Calculated properties

At the r2SCAN level, Co4PtSi5 (space group P4/m) shows a computed band gap of 0.00 eV.
At the PBEsol level, Au3Mg (space group I4/mmm) (+1% uniaxial strain along [001]) shows a computed band gap of 0.00 eV.
At the MS0 level, MoSnSe4 (space group Imm2) (on the lattice of ZrSnSe4) (remark: doubtful: the gap is so narrow that the bands may be crossed or inverted) shows a computed band gap of 0.05 eV.
At the r2SCAN+D3(BJ) level, Bi2Se2Te (space group R3m) (+1% biaxial strain in the (0001) plane) shows a computed band gap of 0.53 eV. Measurements on unstrained Bi2Se2Te (alloy, R-3m) find a band gap of 0.25 eV (ARPES at 10-80 K).
At the HISS level, HgTe (mercury telluride) (space group #194) (pressurized to 1 GPa) (remark: doubtful: it relaxed to a cell whose proportions differ from the given one's by over 8%) shows a computed band gap of 0.00 eV. When HgTe (zincblende, F-43m) at ambient pressure is measured, the band gap is 0.0 eV (298 K, zero-gap, direct).
At the HSE12 level, Co2MnNi (space group #119) shows a computed band gap of 0.00 eV.
According to HSE06, Al3AuO6 (space group #2) has a computed band gap of 3.34 eV.
According to r2SCAN, FeCo3Ni4 (space group Immm) (on the lattice of FePt3Ni4) has a computed band gap of 0.00 eV.